{"formula": "Ca2LaNi5", "sg": "#164", "xc": "r2SCAN+rVV10", "energy of formation [eV/atom]": -0.12}
{"formula": "blue gold (AuIn2)", "xc": "r²SCAN", "energy of formation [eV/atom]": -0.31, "experiment": "formation enthalpy = -18 kcal/mol (298.15 K)"}
{"formula": "Li2MgPd2", "sg": "#139", "xc": "r²SCAN", "energy of formation [eV/atom]": -0.49}
{"formula": "CdInPSe", "sg": "R3m", "xc": "r2SCAN+rVV10", "energy of formation [eV/atom]": -0.52}
{"formula": "Mg3Ni2Sn", "sg": "#227", "xc": "r2SCAN+rVV10", "energy of formation [eV/atom]": -0.22}
{"formula": "NiCrO2", "sg": "P21/m", "xc": "r²SCAN", "energy of formation [eV/atom]": -1.71}
{"formula": "Li4Sr4Ga3AlN8", "sg": "#2", "xc": "r²SCAN", "energy of formation [eV/atom]": -0.81}
{"formula": "MoO3", "sg": "#62", "xc": "r2SCAN+U", "energy of formation [eV/atom]": -1.86, "experiment": "MoO3 (molybdite, Pnma): formation enthalpy = -745.2 kJ/mol (298 K)"}
{"formula": "RbSr3Cu11AuO16", "sg": "Imm2", "xc": "HSE06", "energy of formation [eV/atom]": -1.08}
{"formula": "KMg4SbTe3", "sg": "#164", "xc": "optB86b-vdW", "energy of formation [eV/atom]": -0.79}
{"formula": "HfNi3", "sg": "#221", "xc": "r²SCAN", "energy of formation [eV/atom]": -0.47, "experiment": "HfNi3 (P63/mmc): formation enthalpy = -200 kJ/mol"}
{"formula": "orthorhombic ZnSnN2", "sg": "#33", "xc": "r2SCAN+rVV10", "energy of formation [eV/atom]": -0.15}
{"formula": "Lu3HfN4", "sg": "#166", "xc": "r²SCAN", "energy of formation [eV/atom]": -2.06}
{"formula": "V2In2N", "sg": "#166", "case": "non-spin-polarized", "xc": "r²SCAN", "energy of formation [eV/atom]": -0.53}
{"formula": "Th2NiSi4Te2", "sg": "#139", "xc": "r²SCAN", "energy of formation [eV/atom]": -0.70}
{"formula": "AcRhSi3", "sg": "#107", "xc": "PBEsol", "energy of formation [eV/atom]": -0.84}
{"formula": "γ-Ge3N4", "sg": "#227", "xc": "r²SCAN", "energy of formation [eV/atom]": -0.04, "experiment": "Ge3N4 (phase not stated): formation enthalpy = -65.27 kJ/mol, or -0.09664 eV/atom (298 K)"}
{"formula": "Ti3V2As3", "sg": "#193", "xc": "r2SCAN+rVV10", "energy of formation [eV/atom]": -0.84}
{"formula": "MgZrN2", "sg": "#141", "xc": "r²SCAN", "energy of formation [eV/atom]": -1.62}
{"formula": "Mg2SeS", "sg": "#187", "xc": "r²SCAN", "energy of formation [eV/atom]": -1.53}
{"formula": "CsHf2TaS6", "sg": "P63/mcm", "xc": "r²SCAN", "energy of formation [eV/atom]": -1.64}
{"formula": "Pb2Zr6N5", "sg": "#166", "xc": "r2SCAN+rVV10", "energy of formation [eV/atom]": -1.57}
{"formula": "Ca3CdZnAs2S2", "sg": "#11", "xc": "r2SCAN+rVV10", "energy of formation [eV/atom]": -1.51}
{"formula": "VFe5CoPd", "sg": "#123", "xc": "r²SCAN", "energy of formation [eV/atom]": -0.10}
{"formula": "ZnBeS2", "sg": "#122", "xc": "r²SCAN", "energy of formation [eV/atom]": -1.09}
{"formula": "Cr4C3N", "sg": "#187", "xc": "PBEsol", "energy of formation [eV/atom]": -0.33}
{"formula": "Ca15Sn16RuO48", "sg": "#146", "xc": "B3LYP", "energy of formation [eV/atom]": -2.29}
{"formula": "BaSi6ON8", "sg": "#44", "xc": "r²SCAN", "energy of formation [eV/atom]": -1.54}
{"formula": "Fe3Co4Ga", "sg": "#229", "xc": "r²SCAN", "energy of formation [eV/atom]": -0.22}
{"formula": "Li2CaMgAl2N4", "sg": "#7", "xc": "r²SCAN", "energy of formation [eV/atom]": -1.12}
{"formula": "Ba9Pd6O2", "sg": "#148", "xc": "r²SCAN", "energy of formation [eV/atom]": -1.03}
{"formula": "La2OsO5", "sg": "I4/m", "xc": "PBEsol", "energy of formation [eV/atom]": -2.65}